Crystal; Symmetry; Functional; Volume [Å³ per atom]; experiment
smithsonite (ZnCO3); -; r2SCAN+rVV10; 9; volume 9.39 Å³/atom (diffraction)
Tl3TaS4; I-43m; r2SCAN0; 29; volume 28.20 Å³/atom (diffraction)
body-centered cubic Rb; -; PBE0; 94; volume 87.10 Å³/atom (5 K, diffraction)
Sb2O5; C2/c; r2SCAN+rVV10; 11; volume 11.37 Å³/atom (diffraction)
NaCl-type CsF; -; r2SCANh; 27; volume 27.11 Å³/atom (diffraction)
Nb5Si3; I4/mcm; LAK; 17; volume 16.03 Å³/atom (diffraction)
chalcopyrite AgInSe2; I-42d; r2SCAN+D4; 28; volume 27.00 Å³/atom (diffraction)
BaGa2Si2O8; C2/c; r2SCANh; 15; volume 14.71 Å³/atom (diffraction)
LaB4; P4/mbm; r2SCAN+D3; 11; volume 11.21 Å³/atom (diffraction)
sulvanite (Cu3VS4); -; rVV10; 20; volume 19.59 Å³/atom (diffraction)
rutile ZnF2; -; HSEsol; 11; volume 11.56 Å³/atom (293 K, diffraction)
Li2ZnSnSe4; Pc; PBE0; 25; volume 24.45 Å³/atom (296 K, diffraction)
Cu2MgSiS4; Pmn21; vdW-DF-cx; 19; volume 18.83 Å³/atom (293 K, diffraction)
NbFeSb half-Heusler; -; PBE; 18; -
Ba4B11O20F; Cmc21; revPBE; 13; volume 12.04 Å³/atom (296 K, diffraction)
Cr23C6; Fm-3m; PBEsol; 10; volume 10.41 Å³/atom (diffraction)
YVO4; I41/amd; HSE06+D3; 13; volume 13.28 Å³/atom (diffraction)
NiPS3; C2/m; optB86b-vdW; 18; -
RhSn2; I4/mcm; LDA; 19; volume 19.37 Å³/atom (diffraction)
type-I clathrate Ba4Au3Ge20; -; rVV10; 25; volume 23.32 Å³/atom (diffraction)
full-Heusler Ni2HfSn; Fm-3m; LAK; 16; volume 15.19 Å³/atom (diffraction)
B2 TiNi; Pm-3m; HSE06+D3; 13; TiNi (P21/m): volume 13.69 Å³/atom (diffraction)
Na2Ti3O7; P21/m; r2SCAN; 12; volume 12.16 Å³/atom (diffraction)
olivine-type Mg2GeSe4; -; PBEsol; 24; -